Cd4As2I3 [Pa-3]; PBE0; energy of formation -0.47 eV per atom
AgVO$_2$(IO$_3$)$_2$ [Pccn, orthorhombic]; r2SCAN+rVV10; lattice constant a 10.666 Å; lattice constant b 17.153 Å; lattice constant c 14.080 Å
TiFe [Pm-3m]; revPBE; elastic constant C33 372 GPa; elastic constant C44 75.4 GPa; elastic constant C66 75.4 GPa [measured: C44 = 74.9 GPa (B2 (CsCl type), ultrasonic resonance and velocity)]
hexagonal CrH [P63/mmc]; LAK; isotropic shear modulus 84.1 GPa; isotropic Young's modulus 177 GPa; isotropic Poisson's ratio 0.0525; elastic constant C11 173 GPa; elastic constant C12 -2.7 GPa; elastic constant C13 23.5 GPa
MnP-type PtGe [Pnma]; r2SCAN+rVV10; lattice constant a 5.748 Å; lattice constant b 3.700 Å; lattice constant c 6.101 Å [measured: a = 5.75, b = 3.72, c = 6.11 Å (powder, X-ray diffraction, on the paper's own axes)]
rutile NiF2 [P42/mnm]; PBE+D3 (remark: D3 may have made this false); spin moment of Ni 1.60 μB [measured: ordered moment = 2 μB (tetragonal, for Ni, 23 K)]
Ca$_2$AlNbO$_6$ [P2$_1$/c, monoclinic]; PBE (remark: of the electrons alone, at long wavelengths); refractive index 2.14; birefringence 0.0190
antiferroelectric orthorhombic sodium niobate [Pbcm, orthorhombic], on the r2SCAN structure; CAM-B3LYP; theoretical band gap 6.99 eV [measured: band gap = 3.48 eV]
barium zinc tungstate [Fm$\bar{3}$m, cubic]; HSE06; energy of formation -2.50 eV per atom
Ba3Zr2S7 [P42/mnm]; r2SCAN+D4; energy of formation -2.21 eV per atom
rock salt vanadium nitride [Fm$\bar{3}$m, cubic]; MS2; lattice constant a 4.150 Å [measured: a = 4.14 Å (cF8)]
antifluorite potassium selenide [Fm$\bar{3}$m, cubic]; r2SCAN; cohesive energy 2.71 eV per atom [measured: cohesive energy = 2.7 eV per atom (heats of formation)]